Calculated properties

When carbon in No. 227 is calculated with AM05+SOC, the cell volume per atom is 5.6 Å^3/atom. In experiments on it, the volume is 5.67 Å³/atom (283 K, diffraction).